Calculations on monoclinic ordered Ga0.5Al1.5O3 (space group Pm) (under biaxial strain of +1.6% in the (001) plane) with DFT (PBEsol) yield a volume of 9.7 Å³ per atom.
Calculations on Ba2ZrTiO6 (space group Fm-3m) with DFT (PBE) (remark: doubtful: it includes the strain energy of another functional's geometry) yield a structural energy difference relative to the P4/mmm form of -12.84 meV per atom.
Calculations on clausthalite (lead selenide) with r2SCAN meta-GGA (remark: without LO-TO splitting) yield a maximum zone-center phonon frequency (no LO-TO splitting) of 29 1/cm. Experiment gives it a zone-centre TO phonon of 44 cm⁻¹ (NaCl type, 77 K).
With r2SCAN meta-GGA, we obtain for CoNi7Ge4Si4 (space group Pm) (+1% biaxial strain in the (010) plane) a largest Si–ligand distance in the first coordination shell of 2.723 Å and an out-of-plane strain normal to (010) of -1.595 %.
Calculations on trigonal ordered Hf0.6Zr0.4S2 (space group P-3m1) with PBE+D3(BJ) (remark: without LO-TO splitting) yield a maximum zone-center phonon frequency (no LO-TO splitting) of 350 1/cm.
With GW (G0W0 from PBE), we obtain for cubic lanthanum aluminate (+1.5% [111] uniaxial strain) a calculated direct band gap of 4.899 eV. In experiments on unstrained LaAlO3 (R-3c), the band gap is 5.6 eV (single crystal, optical measurement).
With DFT (PBE), we obtain for tetragonal NiCo2Fe (space group P4/mmm) (under biaxial strain of -1% in the (100) plane) a calculated E_gap of 0.00 eV.
With DFT (PBEsol), we obtain for trigonal Ni2PI (space group P3m1) a ΔH_f of -0.08 eV/atom.
With LAK, we obtain for trigonal SnGe2 (space group P-3m1) a volume of 28.6 Å³ per atom.
With MACE-MPA-0+D3(BJ) (machine-learned potential), we obtain for rhombohedral NbTaAg2O6 (space group R-3) a volume of 12.3 Å³ per atom.
Calculations on zinc-blende GaAs (space group F-43m) with GW (G0W0 from PBE) yield a calculated direct band gap of 0.941 eV. Experiment gives it a band gap of 1.42 eV (zincblende, 297 K, earlier measurement quoted from literature).
Calculations on hexagonal TiWSi2 (space group P-6m2) with DFT-LDA yield a frequency of the lowest Γ-point optical mode (negative values denote imaginary frequencies) of 162.0 1/cm.
With DFT (PBE), we obtain for a 2D sheet of nickel oxide (NiO) a frequency of the lowest Γ-point optical mode (negative values denote imaginary frequencies) of 38.03 1/cm.
Calculations on orthorhombic Al7Fe5Dy (space group Imm2) with DFT (PBE) yield a ΔH_f of -0.40 eV/atom.
Calculations on Ca3PCl3 (space group Pm-3m) with DFT (PBEsol) (remark: without LO-TO splitting) yield a maximum zone-center phonon frequency (no LO-TO splitting) of 277 1/cm.
With DFT-LDA, we obtain for cubic FeNi (space group Pm-3m) an electronic DOS in a window of about ±0.2 eV centered on the Fermi energy of 1.576 states/eV per atom, a mean carrier speed at the Fermi energy of 2.510 10⁵ m/s, a spin polarisation of the electronic states near the Fermi level of -80.43 % and a maximum local spin moment of 2.563 μ_B. Experimentally, Fe0.5Ni0.5 (alloy, Fm-3m) has an ordered moment of 2.6 μB (for Fe, neutron diffraction and magnetometry).